Within SCAN, V2N (divanadium nitride) (space group P42/mnm, no. 136) is found to have an average volume per atom of 11 Å³/atom.

Ga3AlN3P (space group R3m, no. 160) was studied in DFT-HSE06, where its lattice constant a equals 6.656 angstrom, its unit-cell parameter c equals 8.223 angstrom, its calculated density equals 4.880 g/cm^3, its mean nearest-neighbor separation equals 1.998 angstrom, its minimum distance from P to its nearest neighbors equals 2.205 angstrom and its distance from phosphorus to the furthest atom in its first coordination sphere equals 2.228 angstrom.

Pd3Sb2S8 (space group P-3m1, no. 164) was studied in r2SCAN+D3(BJ), where its formation enthalpy equals -0.3 eV atom⁻¹.

Within TASK, Ga2TeSe (space group P63mc, no. 186) (under biaxial strain of +1.6% in the (0001) plane, other dimensions fixed) is found to have a calculated lowest direct bandgap of 1.371 eV. Experiment gives GaTe0.5Se0.5 (alloy, monoclinic, C2/m) a band gap of 1.8 eV (nanostructure, photoluminescence).